Computed values

Calculations on the (100) facet of magnesium metagermanate [C2/m] (16.0 Å thick) with DFT-PBEsol yield a conduction band minimum below the vacuum level of 4.6 eV. With rev-vdW-DF2, we obtain for a 2D slab of 2H-tungsten disulfide (5-layer) a conduction band minimum below the vacuum level of 4.3 eV. In the lab, WS2 (R3m) shows an electron affinity of 3.62 eV (film, 1 layer, inverse photoemission with UPS). With DFT (r2SCAN), we obtain for the (001) facet of MgTiN₂ [Pnma] (7.1 Å thick) a conduction band minimum below the vacuum level of 2.6 eV. Calculations on a 2D slab of HgSbS₃ [P1̄] (1 ML) with DFT (LDA) yield a conduction band minimum below the vacuum level of 4.9 eV.